{"formula": "kesterite Cu2ZnSiTe4", "xc": "r²SCAN", "calculated lowest direct bandgap [eV]": 0.88, "measured": "Cu2ZnSiTe4 (stannite, I-42m): band gap = 1.47 eV (300 K, direct)"}
{"formula": "SrCu2O2", "sg": "#71", "xc": "HSE", "calculated lowest direct bandgap [eV]": 2.66, "calculated SOC-corrected band gap [eV]": 2.55, "measured": "SrCu2O2 (I41/amd): optical gap = 3.34 eV (at an unstated temperature, by spectroscopic ellipsometry, on a polycrystal), band gap = 3.3 eV"}
{"formula": "MgCd3S4", "sg": "Cmcm", "xc": "HSE", "calculated lowest direct bandgap [eV]": 2.83, "calculated SOC-corrected band gap [eV]": 2.81}
{"formula": "ZrF2", "sg": "#194", "xc": "HSE", "calculated lowest direct bandgap [eV]": 2.98}
{"formula": "Li4Cd2P2Se", "sg": "#164", "xc": "HSE", "calculated lowest direct bandgap [eV]": 2.07}
{"formula": "Cd3Si2Se6", "sg": "#163", "xc": "HSE", "calculated lowest direct bandgap [eV]": 1.82, "calculated SOC-corrected band gap [eV]": 1.58}
{"formula": "AgHgVO4", "sg": "#15", "xc": "HSE", "calculated lowest direct bandgap [eV]": 2.90}
{"formula": "CaMgMo6Se8", "sg": "#2", "xc": "HSE", "calculated lowest direct bandgap [eV]": 1.83, "calculated SOC-corrected band gap [eV]": 1.77}
{"formula": "CaSc2Te4", "sg": "#10", "xc": "r2SCAN+rVV10", "calculated lowest direct bandgap [eV]": 0.44}
{"formula": "K2CdH4", "sg": "Pnma", "xc": "HSE", "calculated lowest direct bandgap [eV]": 4.94, "calculated SOC-corrected band gap [eV]": 4.90}
{"formula": "YAcSe3", "sg": "Cmcm", "xc": "HSE", "calculated lowest direct bandgap [eV]": 1.88, "calculated SOC-corrected band gap [eV]": 1.29}
{"formula": "brownmillerite-type Sr2Fe2O5", "sg": "#46", "xc": "HSE", "calculated lowest direct bandgap [eV]": 3.29, "measured": "Sr2Fe2O5 (Ima2): band gap = 2.0 eV (film, optical transmission edge)"}
{"formula": "KNaSi2", "sg": "I41/acd", "xc": "HSE", "calculated lowest direct bandgap [eV]": 1.55}
{"formula": "Nb2WO8", "sg": "#59", "xc": "HSE", "calculated lowest direct bandgap [eV]": 3.63}
{"formula": "Zn4Sb2Te3", "sg": "#17", "xc": "HSE", "calculated lowest direct bandgap [eV]": 1.87, "calculated SOC-corrected band gap [eV]": 1.61}
{"formula": "V2O5", "sg": "#11", "xc": "HSE", "calculated lowest direct bandgap [eV]": 3.31, "measured": "V2O5 (Pmmn): smallest direct gap = 2.3 eV (powder, diffuse reflectance)"}
{"formula": "SrAg2GeS4", "sg": "I222", "xc": "HSE", "calculated lowest direct bandgap [eV]": 1.65}
{"formula": "B2SeS", "sg": "#160", "xc": "HSEsol", "calculated lowest direct bandgap [eV]": 4.17, "calculated SOC-corrected band gap [eV]": 3.04, "crystallographic density D_x [g/cm³]": 3.56, "decomposition energy ΔE_d (compound minus competing phases) [meV/atom]": 43}
{"formula": "trirutile NiSb2O6", "xc": "HSE", "calculated lowest direct bandgap [eV]": 2.97, "crystallographic density D_x [g/cm³]": 6.62, "decomposition energy ΔE_d (compound minus competing phases) [meV/atom]": -171, "measured": "NiSb2O6 (tetragonal trirutile, P42/mnm): band gap = 3.2 eV (powder, nanostructure, UV-vis absorption)"}
{"formula": "Cs2Na3WAs3Se", "sg": "#14", "xc": "HSE", "calculated lowest direct bandgap [eV]": 1.29, "calculated SOC-corrected band gap [eV]": 1.28}
{"formula": "Hf7TeO16", "sg": "#5", "xc": "HSE", "calculated lowest direct bandgap [eV]": 5.23}
{"formula": "Li2BeNb2O5", "sg": "#160", "xc": "HSE", "calculated lowest direct bandgap [eV]": 2.59, "calculated SOC-corrected band gap [eV]": 2.53}
{"formula": "delafossite CuInO2", "xc": "HSE", "calculated lowest direct bandgap [eV]": 2.65, "calculated SOC-corrected band gap [eV]": 1.70, "crystallographic density D_x [g/cm³]": 6.37, "decomposition energy ΔE_d (compound minus competing phases) [meV/atom]": -9}
{"formula": "Zn2Ga2O5", "sg": "P63/mmc", "xc": "HSE", "calculated lowest direct bandgap [eV]": 3.04, "calculated SOC-corrected band gap [eV]": 3.03}
{"formula": "monoclinic Y2O3", "xc": "HSE", "calculated lowest direct bandgap [eV]": 5.82, "calculated SOC-corrected band gap [eV]": 5.60, "measured": "Y2O3 (Ia-3): band gap = 5.6 eV (approximate); Y2O3 (cubic, Ia-3): band gap = 5.6 eV"}
{"formula": "Bi2CuO4", "sg": "#130", "xc": "HSE", "calculated lowest direct bandgap [eV]": 3.32, "crystallographic density D_x [g/cm³]": 8.45, "decomposition energy ΔE_d (compound minus competing phases) [meV/atom]": -26, "measured": "density = 8.64 g/cm³ (kusachiite, X-ray density)"}
{"formula": "Zn2TiO4", "sg": "#148", "xc": "HSE", "calculated lowest direct bandgap [eV]": 5.07, "crystallographic density D_x [g/cm³]": 4.14, "decomposition energy ΔE_d (compound minus competing phases) [meV/atom]": 14, "measured": "Zn2TiO4 (cubic inverse spinel, Fd-3m): optical gap = 3.56 eV (direct Tauc plot, phase assigned within multiphase powder, diffuse reflectance Tauc plot); Zn2TiO4 (spinel, Fd-3m): density = 5.295 g/cm³ (X-ray density)"}
{"formula": "TlHf9TaO21", "sg": "#2", "xc": "HSE", "calculated lowest direct bandgap [eV]": 3.32}
{"formula": "Rb2BaTa2O7", "sg": "#139", "xc": "HSE", "calculated lowest direct bandgap [eV]": 3.94, "calculated SOC-corrected band gap [eV]": 3.58}
{"formula": "NiHfF7", "sg": "#19", "xc": "HSE", "calculated lowest direct bandgap [eV]": 3.17, "calculated SOC-corrected band gap [eV]": 3.17}
{"formula": "Sn4TeSe7", "sg": "#160", "xc": "HSE", "calculated lowest direct bandgap [eV]": 0.57, "calculated SOC-corrected band gap [eV]": 0.40}
{"formula": "c-Hf3N4", "xc": "r2SCANh", "calculated lowest direct bandgap [eV]": 1.96, "calculated SOC-corrected band gap [eV]": 1.85, "crystallographic density D_x [g/cm³]": 13.06, "decomposition energy ΔE_d (compound minus competing phases) [meV/atom]": 87, "measured": "band gap = 2.05 eV (soft X-ray absorption and emission spectroscopy), density = 13.06 g/cm³ (cubic (c-Hf3N4))"}